Simulation summary

crystal & space group & system & method & remark & result & experimental value \\
\hline
h-BN-type MgO & - & - & HSE & - & calculated minimum direct energy gap 4.829 eV & MgO (rock-salt, Fm-3m): band gap = 8.0 eV (approximate value) \\
defect chalcopyrite Ga2ZnSe4 & - & - & HSE06@PBE & - & calculated electronic band gap 2.39 eV & band gap = 2.2 eV (defect chalcopyrite, 298 K, approximate) \\
Ni11PdFe2Mn2 & Amm2 & +2% biaxial strain in the (100) plane, other dimensions held & GGA-PBEsol & - & N(E) within ~0.4 eV of E_F 0.851 states/eV per atom; spin polarisation in the vicinity of the Fermi level -27.95 %; highest spin magnetic moment among all atomic sites 3.373 μ_B; E_strained − E_unstrained 11.74 meV atom⁻¹; average in-plane stress (tensile positive) 8.195 GPa & - \\
Heusler SnCo2Ti & Fm-3m & - & vdW-DF-C09 & doubtful: the smearing may have much effect on the result & N(E) within ~0.2 eV of E_F 0.710 states/eV per atom; average Fermi velocity 2.033 10⁵ m/s; spin polarisation in the vicinity of the Fermi level -10.74 %; highest spin magnetic moment among all atomic sites 0.847 μ_B & ordered moment = 1.03 μB (for Co, Moment per Co) \\
Sn3Ge3Si6N16 & P1 & -2.25% biaxial strain in the (010) plane & GGA-PBEsol & - & electron effective mass 0.35 m_e & - \\
InGaSe2 & P63mc & -0.5% biaxial strain in the (0001) plane & PBE+D3(BJ) & - & calculated electronic band gap 0.54 eV & - \\
AlTa4GeC2 & P-6m2 & - & GGA-PBE & doubtful: it includes the strain energy of another functional's geometry & formation energy -0.50 eV per atom & - \\
cubic TiBaO3 & - & +2% uniaxial strain along [001] & MACE-MPA-0 (machine-learned potential) & - & E_strained − E_unstrained 3.324 meV atom⁻¹; applied uniaxial stress (σ > 0 for tension) 3.969 GPa & - \\
HgCdSeTe & P3m1 & - & GGA-PBEsol & - & formation energy -0.31 eV per atom & - \\
TiSi2O6 & C222 & +2% uniaxial strain along [100] & rigid-ion Morse (force field) & - & average volume per atom 15.6 A^3/atom & - \\
ScAlO3 & Cm & -3.6% uniaxial strain along [001] & GGA-PBEsol & - & largest O–ligand distance in the first coordination shell 2.141 Å; mean transverse normal strain 0.660 % & - \\
VScPSb & P63mc & - & optB86b-vdW & doubtful & N(E) within ~0.2 eV of E_F 0.341 states/eV per atom & - \\
MoTi & Pm-3m & - & GGA-PBE & - & average volume per atom 15.8 A^3/atom & - \\
NiIrRu2 & Pmm2 & +0.5% uniaxial strain along [100] & PET-OMat-S (machine-learned potential) & - & average volume per atom 13.4 A^3/atom & - \\
TiHf2GeO8 & Cm & - & PBEsol+U & doubtful & hole effective mass (harmonic mean over directions) 4.860 m_e & - \\
Ni3Cs2P2I2 & Fmm2 & at 0.5 GPa & DFT-LDA & - & hole effective mass (harmonic mean over directions) 3.065 m_e & - \\
AlGa2InO6 & Cm & +0.75% biaxial strain in the (010) plane & HSE06@PBE & - & calculated minimum direct energy gap 3.561 eV & - \\
AuLiB2C2 & P-3m1 & - & GGA-PBE & - & formation energy -0.01 eV per atom & - \\
GeIn3SbS7 & P3m1 & - & rVV10 & - & hole effective mass (harmonic mean over directions) 0.761 m_e & - \\
VTi3Si4 & Pmmm & -2.4% uniaxial strain along [100] & GGA-PBEsol & doubtful & E_strained − E_unstrained 3.890 meV atom⁻¹ & - \\
cubic MoSrO3 & Pm-3m & - & GGA-PBE & - & calculated electronic band gap 0.00 eV & - \\
hexagonal NiMg2 & P6222 & +2.4% biaxial strain in the (10-10) plane, other dimensions held & DFT-LDA & - & N(E) within ~0.4 eV of E_F 0.522 states/eV per atom & - \\
thortveitite-type Cd2As2O7 & - & - & r²SCAN & - & hole effective mass (harmonic mean over directions) 1.587 m_e & - \\
Mn3CaCs4F12 & R-3m & - & PBE+U & - & highest spin magnetic moment among all atomic sites 4.670 μ_B & - \\
CoAgO2 & R-3m & on the lattice of NaCoO2 & GGA-PBEsol & - & bulk modulus B_0 288 GPa & - \\
NbFeSr2O6 & P4/mmm & - & DFT-LDA & not the ground state; doubtful: it includes the strain energy of another functional's geometry & formation energy -2.83 eV per atom & - \\
TaLuO4 & P-4m2 & at 12 GPa & PET-OMat-S (machine-learned potential) & without LO-TO splitting & highest phonon wavenumber at q = 0 (without LO–TO splitting) 712 1/cm & - \\
Ta3Hf3C4 & P-3m1 & at 5 GPa & GGA-PBEsol & - & average volume per atom 13.5 A^3/atom & - \\
NbTa2C3 & P-62c & on the lattice of Ta2NbN3 & GGA-PBEsol & - & average nearest-neighbor distance ⟨d_NN⟩ 2.114 Å; mean C-site bond distance (CN = 5) 2.132 Å & - \\
AlGa2InSb4 & Pmm2 & - & GGA-PBEsol & doubtful: the gap is so narrow that the bands may be crossed or inverted & calculated electronic band gap 0.14 eV & - \\
Be7HgS6Te2 & P3m1 & - & GGA-PBEsol & - & formation energy -0.67 eV per atom & - \\
CrMnF4 & Cmmm & - & PET-OMat-S (machine-learned potential) & - & average volume per atom 13.6 A^3/atom & - \\